First-principles data

SCAN predicts that Sb substituting for Te in a sheet of MoTe2 (12.5% Sb) (remark: doubtful) has a work function φ of 5.0 eV.
PBE gives alpha-cristobalite silica a static relative permittivity of 4. In the lab, it shows a static permittivity of 3.81 (cristobalite, ceramic, microwave frequency).
PBEsol predicts that the (10-10) surface plane of BaMoS3 in #194 (t_film = 5.8 Å) has a net magnetization of 0.3 Bohr magnetons per atom.
PBEsol predicts that a film, in (100) orientation, of titanium monoselenide (around 10 angstroms thick, outermost selenium swapped out for sulfur) has a work function φ of 4.7 eV.
r2SCAN+rVV10 predicts that the (110) surface of beta-HgS in F-43m (16.7 Å film) has a computed minimum direct energy gap of 0.491 eV. Measurements on HgS (F-43m) find an optical gap of 0.54 eV (film, absorption edge from transmission and reflection).
PBE gives a film, in (101) orientation, of NiFe (around 8 angstroms thick, outermost iron swapped out for ruthenium) a N(E) within ~0.2 eV of EF of 1.152 states/eV per atom, a spin polarisation of the electronic states near the Fermi level of -12.28 % and a highest spin magnetic moment among all atomic sites of 2.714 Bohr magnetons.
PBE predicts that a two-dimensional (2D) nanosheet of β-hafnium nitride iodide (1L) has a CBM depth below vacuum of 4.0 eV.
PBE predicts that the (0 0 1) surface plane of RuNiGe2 in #11 (t_film = 6.3 Å) has a N(E) within ~0.2 eV of EF of 0.513 states/eV per atom.